HfAg7Au (Imm2) was studied in DFT-PBEsol, where its volume equals 17.1 Å³/atom.

Within DFT-PBEsol, Ca6Pd2Ge (P-62m) is found to have a volume of 26.7 Å³/atom.

Within rVV10, BaTl2S2 (R-3m) is found to have a volume of 31.9 Å³/atom.

Cs2FeF6 (P-3m1) was studied in PET-OMat-S (machine-learned potential), where its volume equals 19.2 Å³/atom.

Within Stillinger-Weber (force field), HgZn2STe2 (Cm) is found to have a volume of 26.7 Å³/atom.

Na2Li2SrP2 (R-3m) was studied in DFT-PBEsol, where its volume equals 20.4 Å³/atom.

Within DFT (r2SCAN), Sc2InSi2 (P4/mbm) is found to have a volume of 18.7 Å³/atom.

Experiment gives Al (Fm-3m) a volume of 16.41 Å³/atom (diffraction). hexagonal close-packed aluminium was studied in DFT (r2SCAN), where its volume equals 16.0 Å³/atom.

La2CoNiO5 (P-1) was studied in hybrid DFT (HSE06), where its volume equals 12.9 Å³/atom.

Within EAM (force field), Cu6AlAg (Cmmm) (remark: doubtful: it relaxed to a cell whose proportions differ from the given one's by over 8%) is found to have a volume of 13.4 Å³/atom.

In the lab, WO2 (P21/c) shows a volume of 11.09 Å³/atom (diffraction). tungsten(IV) oxide (Fddd) was studied in DFT (r2SCAN), where its volume equals 10.8 Å³/atom.

Experiment gives CaH2 (Pnma) a volume of 11.98 Å³/atom (diffraction). Within DFT (LDA), calcium dihydride (Fm-3m) is found to have a volume of 12.4 Å³/atom.